Simulation summary

When In0.2Al0.8N (alloy, P63mc) is measured, the band gap is 4.44 eV (film, in the basal plane, 300 K, spectroscopic ellipsometry). HSE06 predicts that ordered In0.2Al0.8N (space group Imm2) ((001)-plane biaxial strain: -2%) has a calculated lowest direct bandgap of 3.445 eV.
r2SCAN gives MgCd3SeTeS2 (space group Amm2) a heat of formation of -0.88 eV per atom.
PBEsol gives ZnSnF6 (space group R-3) ((0001)-plane biaxial strain: +1.5%) (remark: without LO-TO splitting) a highest optical phonon frequency at Γ of 598 cm-1.
OFR2 gives NiAu2CuSn2 (space group Immm) (+1.5% uniaxial strain along [001]) a calculated E_gap of 0.00 eV.
HSE06 gives BeCd2Zn2Se5 (space group Imm2) a calculated lowest direct bandgap of 2.122 eV.
SevenNet-l3i5 (machine-learned potential) predicts that BaSrInRh3O8 (space group R3m) has a heat of formation of -1.40 eV per atom.
r2SCAN predicts that GeSiO4 (space group Cmmm) (at 16 GPa) has a lowest zone-center optical phonon frequency (negative if imaginary) of 172.3 cm-1, a mean κ_lat (T = 300 K) of 80.02 W/mK and an average lattice thermal conductivity of the isotopically pure crystal at 300 K of 85.75 W/mK.
PBEsol predicts that Na5AuO2Te (space group P4/mmm) has a directionally averaged hole effective mass (harmonic mean) of 0.825 m0, a Hill-averaged shear modulus GH of 14.61 GPa, an aggregate Young's modulus Y (VRH) of 38.32 GPa, an elastic constant C11 of 60.24 GPa and an elastic constant C12 of 11.91 GPa.
PBEsol gives SrAgO2 (space group C2/m) (+2.4% uniaxial deformation along [001], cell otherwise fixed) (remark: doubtful) a low-frequency dielectric constant of 19.2.
Experiment gives CuAlTe2 (I-42d) a band gap of 2.06 eV (approximate). MS1 gives CuAlTe2 (space group Pm) a calculated E_gap of 0.96 eV.
PBEsol gives CsSrBiBr6 (space group P312) ((11-20)-plane biaxial strain: +1.6%) an average volume per atom of 44.3 Å³ per atom.
PBEsol gives Mg3Zn4Te7 (space group R3m) an electron effective mass of 0.11 m0.
PET-OMAD-S (machine-learned potential) gives MgIrZn (space group I4mm) a lowest zone-center optical phonon frequency (negative if imaginary) of 160.8 cm-1.
rVV10 gives SnBi2Se2Te2 (space group R3m) (+1.6% biaxial strain in (0001), no Poisson relaxation) (remark: without LO-TO splitting) a highest optical phonon frequency at Γ of 150 cm-1.
HSE12 gives SrAuCuGe2 (space group I-4m2) (+2.25% biaxial strain in (001), no Poisson relaxation) a calculated E_gap of 0.00 eV.
PBEsol gives Sc6Ga2N (space group Fm-3m) an average volume per atom of 18.2 Å³ per atom.
HSE06 gives LaPdAuZn (space group R3m) an average volume per atom of 21.6 Å³ per atom.
r2SCAN predicts that CaLaNi2Si4 (space group Amm2) (at p = 4 GPa) has an average volume per atom of 16.8 Å³ per atom.
PET-OMat-S (machine-learned potential) gives Fe2Co (space group P-3m1) ((0001)-plane biaxial strain: +3%) (remark: without LO-TO splitting) a highest optical phonon frequency at Γ of 276 cm-1.
r²SCAN+D3(BJ)-ATM+SOC gives Sc2AlGaN4 (space group C2/m) ((001)-plane biaxial strain: +1.2%) a calculated E_gap of 1.56 eV.
HSE06+BSE gives RbY2TlS4 (space group P-6m2) (lattice fixed to that of RbY2TlSe4) a RI at 589 nm (incl. excitons) of 2.623.
PBEsol predicts that CaAgSiGe2 (space group I4mm) (remark: without LO-TO splitting) has a highest optical phonon frequency at Γ of 343 cm-1.
AM05+U predicts that MgTlInZnF6 (space group F-43m) has an electron effective mass of 0.43 m0.
PBEsol predicts that TiNbVBi (space group I4/mmm) has a DOS within ~0.4 eV of EF of 0.838 states/eV per atom, a Hill-averaged shear modulus GH of 43.68 GPa, an aggregate Young's modulus Y (VRH) of 118.6 GPa, a highest phonon frequency at q = 0 for the cell used in the calculation of 252.1 cm-1, a mixing enthalpy with respect to P4/mmm Ti2VBi and P4/mmm Nb2VBi of -3.309 meV atom⁻¹ and a Voigt-Reuss-Hill Poisson ratio ν_VRH of 0.358.
PBEsol+SOC predicts that ordered Sn0.25Si0.25Ge0.5 (space group Pm) has a DOS within ~0.2 eV of EF of 0.042 states/eV per atom.
r2SCAN predicts that LaLuCu2O2Se2 (space group P4mm) (-2.4% uniaxial deformation along [100], cell otherwise fixed) has a mean nearest-neighbour distance of 2.354 Å, a shortest Se–X distance (X in the first shell) of 2.470 Å and a longest Se–X distance (X = first-shell neighbor) of 2.502 Å.
RPA@r²SCAN gives In2SbN (space group P-4m2) (remark: doubtful: it includes the strain energy of another functional's geometry) a mixing enthalpy with respect to F-43m InSb and F-43m InN of 374.9 meV atom⁻¹.
r²SCAN+SOC gives HfPt2S2Se4 (space group C2/m) (remark: doubtful) an electron effective mass of 0.77 m0.
PBEsol predicts that ordered Mg0.5Zn0.5O (space group P-6m2) has an a-axis length of 3.475 Å, a unit-cell parameter c of 4.281 Å, a mass density of 4.513 g/cm3, a mean nearest-neighbour distance of 2.006 Å, a shortest O–X distance (X in the first shell) of 2.006 Å and a longest O–X distance (X = first-shell neighbor) of 2.141 Å.
r²SCAN0 predicts that Ga3P2As (space group P3m1) has a calculated lowest direct bandgap of 3.130 eV.
PET-MAD-S 1.6 (machine-learned potential) predicts that NaYSe2 (space group R-3m) has a mean κ_lat (T = 300 K) of 4.844 W/mK, a basal-plane (⊥ c) lattice thermal conductivity at T = 300 K of 6.272 W/mK, a κL,c(300 K) of 1.987 W/mK and an average lattice thermal conductivity of the isotopically pure crystal at 300 K of 4.950 W/mK.
PBEsol gives InRuAs (space group P-62m) a DOS within ~0.2 eV of EF of 0.696 states/eV per atom.